Computed values

Task: estimate the PBEsol result for α-PbO2-type SnO2 (Pbcn).
Answer: density 6.992 g/cm3, average distance from each atom to its closest neighbor 2.041 Å, cell length a 4.743 Å, lattice parameter b 5.751 Å, c lattice constant 5.248 Å and mean distance d_avg of the 7 nearest atoms from the Sn site 2.242 Å
Experiment gives it a = 4.714, b = 5.727, c = 5.214 Å (powder, X-ray diffraction, on the paper's own axes). Experiment gives SnO2 (cassiterite, P42/mnm) a density of 6.992 g/cm³ (X-ray density).

Q: What does PBE give for ScNi6AsP3 (P-6m2)?
A: The density is 6.783 g/cm3, the average distance from each atom to its closest neighbor is 2.325 Å, the cell length a is 6.706 Å, the c lattice constant is 3.551 Å and the first-shell ⟨d⟩ at the Ni site is 2.491 Å.

Task: estimate the PBEsol result for cubic diamond (C) (biaxial ε∥ = +1.5%, (001) plane).
Answer: density 3.464 g/cm3, average distance from each atom to its closest neighbor 1.552 Å, shortest C nearest-neighbour distance 1.552 Å, maximum distance from C to its first-shell neighbors 1.552 Å and out-of-plane strain normal to (001) -0.386 %
Experimentally, unstrained C (diamond, Fd-3m) has a density of 3.52 g/cm³ (300 K).

Task: estimate the PBEsol result for rock-salt SnTe (Fm-3m).
Answer: density 6.619 g/cm3, average distance from each atom to its closest neighbor 3.138 Å, cell length a 6.276 Å and mean distance d_avg of the 6 nearest atoms from the Sn site 3.138 Å
Experiment gives SnTe (Fm-3m) a density of 6.45 g/cm³ (298 K) and a = 6.29 Å (β, cubic).

Task: estimate the PBE result for rhombohedral ordered Hg0.5Cd0.5Se0.5Te0.5 (R3m).
Answer: density 6.443 g/cm3, average distance from each atom to its closest neighbor 2.739 Å, cell length a 4.565 Å, c lattice constant 22.26 Å and mean distance d_avg of the 4 nearest atoms from the Cd site 2.793 Å

Q: What does PBEsol give for orthorhombic As2O3 (Pccn)?
A: The density is 4.228 g/cm3, the average distance from each atom to its closest neighbor is 1.843 Å, the cell length a is 4.876 Å, the lattice parameter b is 12.38 Å, the c lattice constant is 5.151 Å and the mean distance d_avg of the 5 nearest atoms from the As site is 2.149 Å.
When As2O3 (cubic, Fd-3m) is measured, the density is 3.86 g/cm³.

Task: estimate the PBE result for cubic Pr3GaC (Pm-3m).
Answer: density 6.861 g/cm3, average distance from each atom to its closest neighbor 2.686 Å, cell length a 4.961 Å and mean distance d_avg of the 12 nearest atoms from the Ga site 3.508 Å

Task: estimate the PBEsol result for rhombohedral MoAl (R-3m).
Answer: density 6.692 g/cm3, average distance from each atom to its closest neighbor 2.761 Å, cell length a 2.806 Å, c lattice constant 13.42 Å and mean distance d_avg of the 12 nearest atoms from the Al site 2.784 Å

Q: What does r2SCAN give for hexagonal ZrS (P6_3/mmc)?
A: The density is 5.776 g/cm3, the average distance from each atom to its closest neighbor is 2.642 Å, the cell length a is 3.404 Å, the c lattice constant is 7.065 Å and the mean distance d_avg of the 6 nearest atoms from the S site is 2.642 Å.

Q: What does PBEsol give for monoclinic ordered Mg0.5Zn0.5Se (Cm)?
A: The density is 4.235 g/cm3, the average distance from each atom to its closest neighbor is 2.476 Å, the cell length a is 15.10 Å, the lattice parameter b is 4.088 Å, the c lattice constant is 7.111 Å and the cell angle beta (conventional cell) is 117.8 °.

Q: What does PBEsol give for KLaZr2O6 (Pmm2)?
A: The density is 5.407 g/cm3, the average distance from each atom to its closest neighbor is 2.177 Å, the cell length a is 4.091 Å, the lattice parameter b is 8.295 Å, the c lattice constant is 4.131 Å and the mean distance d_avg of the 6 nearest atoms from the Zr site is 2.078 Å.

Task: estimate the PBEsol result for Cs2SnPbBr3Cl3 (Pmmm).
Answer: density 4.204 g/cm3, average distance from each atom to its closest neighbor 3.042 Å, cell length a 5.723 Å, lattice parameter b 5.835 Å, c lattice constant 11.09 Å and mean distance d_avg of the 6 nearest atoms from the Pb site 2.866 Å

Task: estimate the PBEsol result for rhombohedral AgInO3 (R3m).
Answer: density 7.002 g/cm3, average distance from each atom to its closest neighbor 2.052 Å, cell length a 3.595 Å and mean distance d_avg of the 5 nearest atoms from the Ag site 2.052 Å

Q: What does r2SCAN give for Al3B3N5Sb (Amm2)?
A: The density is 3.113 g/cm3, the average distance from each atom to its closest neighbor is 1.649 Å, the cell length a is 5.463 Å, the lattice parameter b is 2.709 Å, the c lattice constant is 22.00 Å and the mean distance d_avg of the 3 nearest atoms from the Sb site is 2.704 Å.

Task: estimate the r2SCAN result for rhombohedral CSi9 (R3m).
Answer: density 2.419 g/cm3, average distance from each atom to its closest neighbor 2.216 Å, cell length a 3.711 Å, c lattice constant 45.73 Å and mean distance d_avg of the 4 nearest atoms from the C site 2.139 Å

Task: estimate the PBEsol result for LaNi2 (P6/mmm).
Answer: density 7.680 g/cm3, average distance from each atom to its closest neighbor 2.564 Å, cell length a 4.019 Å, c lattice constant 3.962 Å and mean distance d_avg of the 3 nearest atoms from the Ni site 2.320 Å

Task: estimate the r2SCAN result for trigonal ZrWAlC (P-3m1) (0% unlike-species pairs, P3m1 ordering).
Answer: density 8.606 g/cm3 and average distance from each atom to its closest neighbor 2.348 Å

Q: What does PBE give for double perovskite Ba2CoMoO6?
A: The density is 6.509 g/cm3, the average distance from each atom to its closest neighbor is 2.150 Å, the cell length a is 8.124 Å and the mean distance d_avg of the 6 nearest atoms from the Co site is 2.113 Å.
Measurements on Ba2CoMoO6 (Fm-3m) find a = 8.086 Å (diffraction).

Task: estimate the PBE result for tetragonal TaRuCoTi (P4mm).
Answer: density 11.02 g/cm3, average distance from each atom to its closest neighbor 2.645 Å, cell length a 3.080 Å, c lattice constant 6.179 Å and mean distance d_avg of the 14 nearest atoms from the Ti site 2.833 Å

Q: What does PBEsol give for L12 TaCo3 (Pm-3m)?
A: The density is 12.87 g/cm3, the average distance from each atom to its closest neighbor is 2.537 Å, the cell length a is 3.587 Å and the mean distance d_avg of the 12 nearest atoms from the Co site is 2.537 Å.
In experiments on it, the density is 12.25 g/cm³ (α, Cu3Au type, X-ray density, metastable phase, X-ray diffraction) and a = 3.67 Å (diffraction).

Q: What does PBE give for tetragonal ordered GaP0.5Sb0.5 (P-4m2)?
A: The density is 4.818 g/cm3, the average distance from each atom to its closest neighbor is 2.496 Å, the cell length a is 4.141 Å, the c lattice constant is 5.872 Å and the mean distance d_avg of the 4 nearest atoms from the Ga site is 2.541 Å.

Task: estimate the PBE+D3(BJ) result for trigonal NbMoS3Se (P3m1).
Answer: density 5.438 g/cm3, average distance from each atom to its closest neighbor 2.453 Å, cell length a 3.251 Å, c lattice constant 12.14 Å and mean distance d_avg of the 6 nearest atoms from the Nb site 2.507 Å

Q: What does PBE give for hexagonal ZrZnP (P-62m)?
A: The density is 6.409 g/cm3, the average distance from each atom to its closest neighbor is 2.550 Å, the cell length a is 6.734 Å, the c lattice constant is 3.713 Å and the mean distance d_avg of the 12 nearest atoms from the Zn site is 2.842 Å.

Q: What does PBE give for hexagonal WSi2 (P6/mmm)?
A: The density is 9.397 g/cm3, the average distance from each atom to its closest neighbor is 2.537 Å, the cell length a is 4.360 Å, the c lattice constant is 2.577 Å and the minimum distance from W to any other atom is 2.577 Å.
In experiments on WSi2 (MoSi2 type (C11b), I4/mmm), the density is 9.75 g/cm³ (X-ray density).

Q: What does PBEsol give for rhombohedral ordered Al0.5In0.5GaO3 (R3)?
A: The density is 6.215 g/cm3, the average distance from each atom to its closest neighbor is 1.932 Å, the cell length a is 5.069 Å, the c lattice constant is 13.59 Å and the mean distance d_avg of the 6 nearest atoms from the Al site is 1.932 Å.

Task: estimate the LDA result for Ti2Si3C3Sn2 (R3m).
Answer: density 5.039 g/cm3, average distance from each atom to its closest neighbor 2.121 Å, cell length a 3.129 Å, c lattice constant 52.86 Å and first-shell ⟨d⟩ at the Ti site 2.902 Å

Task: estimate the PBE result for wurtzite InSb (P6_3mc).
Answer: density 5.377 g/cm3, average distance from each atom to its closest neighbor 2.871 Å, cell length a 4.681 Å, c lattice constant 7.699 Å and minimum distance from In to any other atom 2.871 Å
In the lab, InSb (P63mc) shows a = 4.571, c = 7.522 Å (nanostructure, X-ray diffraction). In the lab, InSb (cubic, F-43m) shows a density of 5.775 g/cm³ (300 K).

Q: What does PBE give for rhombohedral SnTi5N8 (R-3m)?
A: The density is 4.858 g/cm3, the average distance from each atom to its closest neighbor is 1.997 Å, the cell length a is 6.082 Å, the c lattice constant is 15.05 Å and the first-shell ⟨d⟩ at the Ti site is 2.048 Å.

Task: estimate the PBE result for Zn2SnSiO6 (R3).
Answer: density 5.846 g/cm3, average distance from each atom to its closest neighbor 1.890 Å, cell length a 5.132 Å, c lattice constant 13.96 Å and mean distance d_avg of the 6 nearest atoms from the Sn site 2.083 Å

Task: estimate the PBE result for tetragonal NbAu (P4/mmm).
Answer: density 13.30 g/cm3, average distance from each atom to its closest neighbor 2.799 Å, cell length a 3.595 Å, c lattice constant 2.799 Å and mean distance d_avg of the 8 nearest atoms from the Au site 2.876 Å

Q: What does PBEsol give for hexagonal Na6PBi (P-6m2)?
A: The density is 2.932 g/cm3, the average distance from each atom to its closest neighbor is 2.945 Å, the cell length a is 5.182 Å, the c lattice constant is 9.203 Å and the mean distance d_avg of the 11 nearest atoms from the P site is 3.162 Å.

Q: What does PBEsol give for wurtzite BP?
A: The density is 3.004 g/cm3, the average distance from each atom to its closest neighbor is 1.952 Å, the cell length a is 3.180 Å, the c lattice constant is 5.275 Å and the mean distance d_avg of the 4 nearest atoms from the P site is 1.958 Å.
When BP (zincblende, F-43m) is measured, the density is 2.94 g/cm³.